At the revPBE level, NbTaLiNaO₆ in R3 ((112̄0) in-plane biaxial strain of +1.5%) shows a calculated band gap of 3.1 eV.

At the optB88-vdW level, Ga₂In₂SSe₃ in P3m1 ((0001) in-plane biaxial strain of -0.5%) shows a calculated band gap of 0.5 eV.

According to PBE0, AlGa₂As₃ in P3m1 (ε_biax = +3% in the (0001) plane, all other strains zero) has a calculated band gap of 1.5 eV.

According to PBE+U, Cd₅MgO₆ in Cm has a calculated band gap of 0.2 eV.

At the HSE03 level, LiKTe in P4/nmm ((001) in-plane biaxial strain of -1%) shows a calculated band gap of 3.0 eV.

At the HSE06 level, a 2D sheet of GeBi₂STe₃ (uniaxially strained in-plane by +1.5%, normal to a shortest lattice vector) shows a calculated band gap of 0.4 eV.

At the GW (G₀W₀@PBEsol) level, BaBrI in F4̄3m (under 4 GPa) shows a calculated band gap of 5.8 eV. Experiment gives BaBrI (Pnma) at ambient pressure an optical gap of 5.3 eV (78 K).

At the PBE+D3(BJ) level, MoTaS₂Se₂ in P6̄m2 (uniaxial strain ε = +1.5% along [11̄00]) shows a calculated band gap of 0.0 eV.

At the HSE06@PBE level, AlGaSb₂ in Pm (uniaxial strain ε = -0.8% along [010]) shows a calculated band gap of 1.2 eV.

At the GFN1-xTB (tight binding) level, GeC (germanium carbide) in P3m1 shows a calculated band gap of 3.0 eV.

According to WC, Cd₃ZnTe₄ in P4̄3m (uniaxial strain ε = -3.6% along [110]) has a calculated band gap of 0.7 eV.

According to PBE, MgZnO2 in P3m1 has a calculated band gap of 1.7 eV. Experiment gives Mg0.5Zn0.5O (alloy) a band gap of 4.5 eV (film).